Calculated properties

formula; space group; system; functional; result; measured
cubic CuIn₅S₈; F-43m; -; HSE; calculated smallest valence-to-conduction band separation at the same k-point 1.16 eV; CuIn5S8 (alloy, Fd-3m): smallest direct gap 1.62 eV (300 K, photoresponse edge of a surface barrier)
Ca2TiO4; Fd-3m; -; r2SCAN+U; atomic volume 13.4 A^3/atom; -
trigonal AlGe₂Te; P-3m1; -; r2SCAN+rVV10; calculated band gap 0.82 eV; -
ScSnP2; R-3m; (10-14) surface; r²SCAN; specific surface energy 0.52 J/m2; -
GaSbO4; I41md; (100) surface; r²SCAN; specific surface energy 1.23 J/m2; -
tetragonal GaGe₂LiN₄; I-42m; -; r2SCAN+rVV10; bulk modulus 175 GPa; -
BiSbSe3S; Cm; -; HSE; calculated band gap 1.34 eV; -
CuAuAl2Te4; I-42m; -; HSE; "calculated smallest valence-to-conduction band separation at the same k-point 1.27 eV; ρ 5.96 g/cc; signed distance to the hull of all other phases (positive above) 29 meV per atom"; -